Computed values

At the GGA-PBE level, a sheet of MoSe2 (+3% biaxial strain in its plane) shows an E$_{vac}$ − E$_{CBM}$ of 4.30 eV.

According to PET-OMat-S (machine-learned potential), Ga$_{3}$W$_{2}$ (P4/m, No. 83) (remark: without LO-TO splitting) has a highest phonon wavenumber at q = 0 (without LO–TO splitting) of 261 cm⁻¹.

According to GGA-PBEsol, Co$_{4}$NiRu$_{3}$ (Amm2, No. 38) has a theoretical energy gap of 0.00 eV.

According to GGA-PBEsol, CGe$_{5}$Si$_{2}$ (P3m1, No. 156) (-3% uniaxial strain parallel to [11$\bar{2}$0]) (remark: doubtful) has a D(E) averaged from about 0.2 eV below to about 0.2 eV above E$_{F}$ of 0.095 states/eV per atom.

According to PET-OMat-S (machine-learned potential), Ge$_{2}$Si (P$\bar{3}$m1, No. 164) has a cell volume per atom of 22.6 Å3/atom.

According to revPBE, Co$_{3}$Mn (P4/mmm, No. 123) (+1% (001) biaxial strain) has a D(E) averaged from about 0.2 eV below to about 0.2 eV above E$_{F}$ of 0.931 states/eV per atom, an average Fermi velocity of 2.280 10⁵ m/s, a spin polarization near E$_{F}$ of -65.57 %, a maximum site-projected spin moment of 3.292 Bohr magnetons, an energy relative to the unstrained structure of 1.405 meV atom⁻¹ and a mean in-plane stress (negative in compression) of 1.345 GPa. In experiments on unstrained Co0.75Mn0.25 (alloy, Fm-3m), the ordered moment is 0.6 μB (for Co, average moment).

At the GGA-PBEsol level, La$_{3}$N$_{3}$O$_{4}$Ti$_{2}$ (I$\bar{4}$m2, No. 119) (-1.5% uniaxial strain parallel to [001]) shows a directionally averaged hole effective mass (harmonic mean) of 0.530 m_0, an energy relative to the unstrained structure of 2.117 meV atom⁻¹ and a uniaxial stress (tension positive) of -3.383 GPa.

At the GGA-PBEsol level, Ag$_{5}$Ir$_{5}$NaY (Cmm2, No. 35) shows a lattice constant a of 5.316 Å, a cell length b of 9.350 Å, a unit-cell edge length c of 8.837 Å, a density of 12.19 g/cm^3, a mean nearest-neighbor separation of 2.641 Å and a shortest bond length from Na to its first coordination sphere of 2.792 Å.

According to MACE-MPA-0 (machine-learned potential), In2GaAl2P5 (Cm) (-1% biaxial strain in the (001) plane) has an energy relative to the unstrained structure of 1.854 meV atom⁻¹ and a mean in-plane stress (negative in compression) of -1.291 GPa.

According to RPBE, Sc2GaIn3N6 (Cm) has a theoretical energy gap of 1.50 eV.

At the GGA-PBE level, a two-dimensional structure of ordered Zr$_{0.5}$Ti$_{0.5}$SbBr (at the lattice parameters of ZrTiAs$_{2}$Br$_{2}$) shows a mean nearest-neighbor separation of 2.707 Å, a vertical height h between the lowest and highest atoms of 3.862 Å and a mean bond length between the Sb site and its 3 nearest neighbours of 2.864 Å.

According to GGA-PBE, CsCl-type AuMg (at a pressure of 8 GPa) has a D(E) averaged from about 0.2 eV below to about 0.2 eV above E$_{F}$ of 0.262 states/eV per atom and an average Fermi velocity of 13.13 10⁵ m/s.

At the HSE06@PBE level, a two-dimensional structure of ordered Cd$_{0.75}$Zn$_{0.25}$I$_{2}$ shows a valence band maximum below the vacuum level of 6.64 eV.

At the GGA-PBE level, BrClInK (P4mm, No. 99) (+2% (100) biaxial strain) shows a cell volume per atom of 30.6 Å3/atom.

According to r²SCAN, hcp Ti has a D(E) averaged from about 0.2 eV below to about 0.2 eV above E$_{F}$ of 0.907 states/eV per atom.

According to HSE06@PBE, SSeSn (C2/m, No. 12) (ε = -2.25% along [010], all other strain components zero) has a theoretical energy gap of 1.33 eV. Measurements on SSeSn (alloy, P-3m1) find a band gap of 1.59 eV (nanostructure, diffuse reflectance).

According to SevenNet-0 (machine-learned potential), MnZn4 (Im-3m) (remark: not the ground state) has a θ$_{D}$ from elastic constants of 289.0 K.

At the rigid-ion Morse (force field) level, SnSiO4 (P63) (-3% biaxial strain in the (0001) plane) shows a cell volume per atom of 21.5 Å3/atom.

At the MACE-MPA-0 (machine-learned potential) level, orthorhombic O$_{3}$SnSr (Pnma, No. 62) (-1% uniaxial strain parallel to [010]) shows a cell volume per atom of 13.7 Å3/atom. In experiments on unstrained O3SnSr (Pnma), the volume is 13.13 Å³/atom (diffraction).

According to GGA-PBEsol, O$_{6}$RuSr$_{2}$Ti (I4/m, No. 87) has a cell volume per atom of 11.8 Å3/atom.

At the PBEsol+U level, Ba$_{2}$O$_{6}$SnTi (P4/mmm, No. 123) (+4.5% (001) biaxial strain) shows a theoretical lowest direct bandgap of 1.421 eV.

According to GGA-PBE, CoNiSi (F$\bar{4}$3m, No. 216) has a net magnetization of 0.50 μB/atom.

According to GFN1-xTB (tight binding), CoNi$_{4}$Si$_{10}$ (R$\bar{3}$m, No. 166) (-1.5% uniaxial strain parallel to [0001]) has an energy relative to the unstrained structure of 0.839 meV atom⁻¹ and a uniaxial stress (tension positive) of -1.230 GPa.

At the HSE06@PBE level, KLaHf2O6 (I-42m) (+3% uniaxial strain along [001], other dimensions held) shows a theoretical lowest direct bandgap of 6.029 eV.